Calculated properties

compound; symmetry; system; functional; remark; highest Γ-point phonon frequency [1/cm]; observed
NbMo2VSi4; Pmm2; -; PBEsol; without LO-TO splitting; 437; -
ordered GaInTe0.5S1.5Se; P1, no. 1; -; r2SCAN; without LO-TO splitting; 383; -
ordered Mg0.25Cd0.75S; P3m1, no. 156; -; PBEsol; without LO-TO splitting; 355; -
AgCu3MgSc; R3m, no. 160; -; PET-OMAD-S (machine-learned potential); without LO-TO splitting; 294; -
CoCuPd8; Cmmm, no. 65; -; PET-OMat-S (machine-learned potential); without LO-TO splitting; 223; -
PbSnAs2; I-42d; -; PBEsol; without LO-TO splitting; 219; -
BaBi2S4; Cmcm, no. 63; -; PBEsol; without LO-TO splitting; 293; -
MgCdZnO3; P-3m1; -1% uniaxial strain along [0001]; r²SCAN+D4; without LO-TO splitting; 621; -
S3SeSnTi; Pm, no. 6; -; HSE06+D3(BJ); without LO-TO splitting; 372; -
Cl5NbRb2Se; I4mm, no. 107; -; r2SCAN; without LO-TO splitting; 344; -
LuN2OTa; Fmm2, no. 42; -; MACE-MPA-0 (machine-learned potential); without LO-TO splitting; 917; -
Cu2InLaO4; P-3m1, no. 164; (0001) in-plane biaxial strain of +3%, no out-of-plane cell relaxation; HISS+SOC; without LO-TO splitting; 695; -
LaGaSe2; P21; +3% biaxial strain in the (001) plane; r2SCAN; without LO-TO splitting; 214; -
Mo3NbTa2; Cmm2, no. 35; -; SevenNet-l3i5 (machine-learned potential); without LO-TO splitting; 218; -
MnAlGe (manganese aluminum germanide); I4mm, no. 107; -; LDA; without LO-TO splitting; 406; -
ZrNbGe2Sb2; P4mm; -2% biaxial strain in the (001) plane; r2SCAN; without LO-TO splitting; 246; -
N (nitrogen); P63/mmc, no. 194; -; r²SCAN+D3(BJ); without LO-TO splitting; 2415; N2 (Pa-3): highest zone-centre phonon = 2328 cm⁻¹ (Raman)
Cd3HgS4; Cmmm; -; PBEsol; without LO-TO splitting; 269; -
AlCo2Ge2; P-3m1, no. 164; -; r2SCAN; without LO-TO splitting; 360; -
NaBiTi2O6 (sodium bismuth titanate); Imm2, no. 44; -; PBEsol; without LO-TO splitting; 796; -
BaLaAuO4; I4mm; -; r2SCAN; without LO-TO splitting; 717; -
tetragonal perovskite potassium niobate; -; -; AM05; without LO-TO splitting; 611; KNbO3 (orthorhombic perovskite, Amm2): highest zone-centre phonon = 600 cm⁻¹ (ceramic, 300 K, Raman)
Al2GaP2Sb; Imm2, no. 44; -; PET-OMat-S (machine-learned potential); without LO-TO splitting; 401; -
MgIn2Se4; I-42m; +1.6% biaxial strain in the (110) plane, other dimensions held; WC; without LO-TO splitting; 276; -
LaZn3; Pmmn, no. 59; -; PBEsol; without LO-TO splitting; 217; -
N6Zn; C2, no. 5; uniaxial [100] strain of +3%; r2SCAN; without LO-TO splitting; 2233; -
rock-salt zinc sulfide; -; -; optB88-vdW; without LO-TO splitting; 54; ZnS (F-43m): highest zone-centre phonon = 277 cm⁻¹ (Raman scattering at room temperature)
Co3S4V; P-43m, no. 215; at the lattice parameters of VCo3Se4; PBEsol; without LO-TO splitting; 469; -
BaCaBi2O4I2; Amm2; +2% biaxial strain in the (001) plane; r2SCAN; without LO-TO splitting; 519; -
AlCOSc; P63mc, no. 186; uniaxial [1-100] strain of -1.6%; PBEsol; without LO-TO splitting; 812; -
CaZrO3 (calcium zirconate); R3c, no. 161; -; rigid-ion Morse (force field); without LO-TO splitting; 906; -
ilmenite-type zinc metatitanate; -; -; r²SCAN+D3(BJ)-ATM; without LO-TO splitting; 709; -